intermetallic LiLuPdSn (F-43m)
functional: r²SCAN+rVV10
V/N: 18 Å^3/atom

hexagonal MoP, -3% biaxial strain in the (11-20) plane
functional: r²SCAN
remark: without LO-TO splitting
top zone-centre optical mode: 437 cm-1
experiment: unstrained MoP (P-6m2): highest zone-centre phonon 409 cm⁻¹ (single crystal, Raman at room temperature)

β-cristobalite O2Si (I-42d), +4.5% biaxial strain in the (110) plane
functional: HSE
lowest ω_opt(Γ) (< 0 if imaginary): 76.31 cm-1

Ca3O5Si (P-43m)
functional: MACE-MPA-0 (machine-learned potential)
bulk modulus B_0: 100 GPa

Mg3Hg3Se5Te (P3m1)
functional: GGA-PBEsol
shear modulus (VRH average): 13.57 GPa
aggregate Young's modulus Y (VRH): 37.10 GPa
elastic constant C11: 71.00 GPa
elastic constant C12: 38.98 GPa
elastic constant C13: 32.36 GPa
elastic constant C33: 69.98 GPa

ordered AlP0.5As0.5 (R-3m), +2.4% biaxial strain in the (0001) plane
functional: GGA-PBEsol
V/N: 17 Å^3/atom

A15 AlMo3 (Pm-3n)
functional: DFT-LDA
V/N: 15 Å^3/atom

SrLaIr (P3m1)
functional: LDA+SOC
remark: doubtful
average v_F: 3.292 10⁵ m/s